Computed values

Q: What does r2SCAN+D3(BJ)-ATM give for a neutral Nb-site vacancy (v_Nb) (site 1 of 3) in VNbN2 in P-6 (36-atom supercell, elemental reference states)?
A: The ΔE_f is 2.95 eV.

Task: estimate the DFT (LDA) result for the (100) surface of Fe4Co in C2/m (6.9 Å film) (remark: doubtful: it includes the strain energy of another functional's geometry).
Answer: E_surf 4.03 J/m²

Task: estimate the PBE0@PBE result for the (100) surface of GaPO4 in I-4 (4.9 Å film).
Answer: CBM depth below vacuum 4.27 eV

Task: estimate the r2SCAN+D3(BJ) result for TiZrHf2S2Se6 in Cm.
Answer: density 6.023 g cm⁻³, mean nearest-neighbour (NN) spacing 2.582 Å, unit cell dimension a 25.18 Å, cell parameter along the b axis 3.677 Å, c-axis length 6.364 Å and angle between the a and c axes of the conventional cell 104.6 degrees

Task: estimate the DFT (r2SCAN) result for a (100) film of AlVLi2O4 (~10 Å thick, indexed on the ordered crystal's axes, outermost V replaced by Cr).
Answer: theoretical energy gap 0.00 eV

Task: estimate the DFT (LDA) result for the rutile HfO2(1 0 0) surface (t_film = 4.8 Å).
Answer: ionisation energy 7.94 eV

Q: What does DFT (PBE) give for Sb substituting for Ge (Sb_Ge) in SiGeN2O in P2_1 (site fraction 1/6)?
A: The substitutional energy is 3.03 eV.

Task: estimate the MACE-MPA-0 (machine-learned potential) result for the NiPd3(0 0 1) surface in C2/c (t_film = 8.8 Å).
Answer: E_surf 1.42 J/m²

Q: What does r2SCAN+D4 give for rock-salt CdTe in Fm-3m (remark: doubtful)?
A: The DOS within ~0.4 eV of E_F is 0.294 states/eV per atom.

Task: estimate the PET-OMat-S (machine-learned potential) result for CrAgSeTe in R3m.
Answer: mean atomic volume 23.8 Å³ per atom

Task: estimate the DFT (r2SCAN) result for a neutral Ge-on-Pd antisite in IrPdGe in P4/nmm (24-atom cell) (remark: doubtful: the cell's symmetry or starting geometry may have kept it from a lower structure).
Answer: max. displacement of host atoms 0.346 Å

Task: estimate the DFT (LDA) result for the In2Cu3ScO6(0 1 0) surface in C2/m (t_film = 9.8 Å).
Answer: theoretical energy gap 0.62 eV

Q: What does DFT (PBEsol) give for a neutral Ru-site vacancy (V_Ru) in RuW in P-6m2 (36-atom host supercell)?
A: The DOS within ~0.4 eV of E_F is 0.865 states/eV per atom.

Experiment gives Ga2La (P6/mmm) a volume of 23.79 Å³/atom (diffraction).
Q: What does PET-OMAD-S (machine-learned potential) give for Ga2La in P6/mmm?
A: The mean atomic volume is 23.0 Å³ per atom.

Q: What does PBEsol+D3(BJ) give for the ordered Sn0.5Si0.5O2(1 0 0) surface in P-42_1m (t_film = 6.8 Å)?
A: The ionisation energy is 7.58 eV.

Task: estimate the DFT (r2SCAN) result for VTi2HfO8 in Cm.
Answer: average distance from Ti to its 5 nearest neighbors 1.947 Å and average distance from Hf to its 5 nearest neighbors 2.027 Å

Q: What does DFT (PBEsol) give for N substituting for O (N_O) (site 3 of 3) in SiO2 in Ima2 (12.5% N doping)?
A: The total spin magnetic moment of the cell is 1 μB and the largest single-site spin moment (m_max) is 0.501 μB.

Measurements on PbS (Fm-3m) find a = 5.94 Å (cubic) and a density of 7.6 g/cm³ (rock salt, 300 K).
Q: What does DFT (PBEsol) give for galena (PbS) in Fm-3m?
A: The unit cell dimension a is 5.903 Å, the density is 7.728 g cm⁻³, the mean nearest-neighbour (NN) spacing is 2.951 Å and the average distance from Pb to its 6 nearest neighbors is 2.951 Å.

Q: What does PET-OMat-S (machine-learned potential) give for the LiNaSb2Se4(0 1 0) surface in Cm (t_film = 5.7 Å)?
A: The E_surf is 0.08 J/m².

Task: estimate the MACE-MPA-0 (machine-learned potential) result for ScAu2 in I4/mmm.
Answer: mean atomic volume 18.8 Å³ per atom

Q: What does DFT (PBEsol) give for a neutral C-site vacancy (V_C) (site 2 of 3) in WHf4C5 in R-3m (30-atom supercell, elemental reference states)?
A: The ΔE_f is 1.36 eV.

Task: estimate the WC result for the wolframite-type TaScO4(0 1 0) surface in P2/c (t_film = 17.0 Å) (remark: doubtful: it includes the strain energy of another functional's geometry).
Answer: E_surf 1.01 J/m²

Q: What does revPBE+D3(BJ) give for the SnGeSi(0 1 0) surface in Cm (8.3-Å-thick slab passivated with hydrogen)?
A: The ionisation energy is 4.64 eV.

Q: What does rSCAN give for PdAu in R-3m (under +0.8% of biaxial strain in the (0001) plane ({111} on the underlying cubic axes)) (remark: doubtful)?
A: The DOS within ~0.4 eV of E_F is 0.600 states/eV per atom.